Simulation summary

At the PBE level, Ge₂N₄Si in R3m shows an atomic volume of 9.6 Å3/atom. According to r2SCAN, AlGaP₂ in P-4m2 has an atomic volume of 20.4 Å3/atom. According to MACE-MPA-0 (machine-learned potential), Ir₃Pt in Pmmn has an atomic volume of 14.6 Å3/atom. In experiments on BiFeO3 (R3c), the volume is 12.48 Å³/atom (diffraction). At the PBE level, rhombohedral BiFeO3 in R3c (remark: not the ground state) shows an atomic volume of 12.3 Å3/atom. As measured, ClK (Fm-3m) has a volume of 31.08 Å³/atom (298 K, diffraction). According to PET-OMAD-S (machine-learned potential), CsCl-type ClK has an atomic volume of 26.1 Å3/atom. Experimentally, ClKO3 (P21/m) has a volume of 17.05 Å³/atom (diffraction). At the PBE level, ClKO₃ phase II in R3m (remark: doubtful: it relaxed to a cell whose proportions differ from the given one's by over 8%) shows an atomic volume of 18.3 Å3/atom. At the PBE+D3(BJ) level, Ba₂Cl₃F in Pmc2₁ shows an atomic volume of 26.8 Å3/atom. In the lab, NNb (P63/mmc) shows a volume of 10.55 Å³/atom (diffraction). According to PBE, δ′-NNb has an atomic volume of 10.7 Å3/atom.